| formula | space group | experiment | functional | remark | enthalpy of formation [eV atom⁻¹] |
|---|---|---|---|---|---|
| LaCrO3 | R-3c, rhombohedral | LaCrO3 (Pnma): formation enthalpy -1536 kJ/mol (298.15 K, from solid-state cell emf measured at 875-1175 K) | DFT-HSE06 | not the ground state | -3.04 |
| Cu5Pb | R32 | - | DFT-r2SCAN | - | 0.21 |
| Mo2GeN | P6_3/mmc, hexagonal | - | r²SCAN+rVV10 | - | -0.11 |
| La2CdSi2 | Immm, orthorhombic | - | vdW-DF-cx | - | -0.60 |
| Rb2NaKH4 | Cmmm, orthorhombic | - | DFT-PBEsol | - | -0.15 |
| MgZn2In2O6 | R3m, rhombohedral | - | DFT-r2SCAN | - | -1.88 |
| MgZrAg | P4/nmm, tetragonal | - | r²SCAN-L | doubtful: it includes the strain energy of another functional's geometry | -0.11 |
| Bi2Ge2O7 | C2/m, monoclinic | - | DFT-r2SCAN | - | -1.58 |
| K2GaYO4 | P2/m, monoclinic | - | DFT (LDA) | - | -2.52 |
| LaNiSn2Ge | I4mm, tetragonal | - | DFT-r2SCAN | - | -0.56 |
| Lu2Te3 | P2_1/m, monoclinic | - | DFT-HSE06 | - | -1.55 |
| Sc2SnAs | R-3m, rhombohedral | - | DFT-PBEsol | - | -1.01 |
| Zr3NbSi4 | Pm, monoclinic | - | MACE-MPA-0 (machine-learned potential) | - | -0.85 |
| KSrHgBi | F-43m | - | PET-MAD-S 1.6 (machine-learned potential) | - | -0.70 |
| CoPdP | P4/nmm | - | SevenNet-0 (machine-learned potential) | - | -0.61 |
| Sc2SiSe | R-3m, rhombohedral | - | r²SCAN+D3(BJ)-ATM | - | -1.36 |
| γ-GeSe | P63mc | GeSe (Pnma): formation enthalpy -50.3 kJ/mol (298.15 K) | PET-OMat-S (machine-learned potential) | doubtful: it includes the strain energy of another functional's geometry | -0.24 |
| BaSrSe2O6 | R-3, rhombohedral | - | DFT-PBEsol | - | -1.89 |
| MgY2Cu | P4mm, tetragonal | - | DFT-PBEsol | - | -0.03 |
| SbPO2F6 | P-1 | - | r²SCAN+D3(BJ) | - | -2.48 |
| InGa3NAs3 | Pm, monoclinic | - | DFT-r2SCAN | - | -0.28 |
| Sr2YSbO6 | C2/m, monoclinic | - | optB88-vdW | - | -3.06 |
| Cd2HgZnS4 | Cm, monoclinic | - | DFT-r2SCAN | - | -0.70 |
| Sc2Au2CdCu | I4/mmm | - | DFT (LDA) | doubtful: it includes the strain energy of another functional's geometry | -0.58 |
| Sr3Ga2SnPb | Imm2, orthorhombic | - | DFT (LDA) | doubtful: it includes the strain energy of another functional's geometry | -0.61 |
| Sc2In2Ga3N7 | R3m | - | DFT-PBEsol | - | -0.56 |
| NaSrAlH6 | F-43m, cubic | - | DFT-PBEsol | - | -0.33 |
| AgPN2 | I-42d, tetragonal | - | RPA@r²SCAN | - | -0.06 |
| Mg4ZnSe5 | R3m | - | mBEEF | - | -1.27 |
| In4GaN5 | I-4 | - | DFT (LDA) | doubtful: it includes the strain energy of another functional's geometry | -0.29 |
| chalcopyrite CdSnAs2 | - | formation enthalpy -60.7 kJ/mol | PET-OMat-S+D3(BJ) (machine-learned potential) | - | -0.06 |
| Ni2Ag5 | C2/m, monoclinic | - | DFT-HSE06 | - | 0.24 |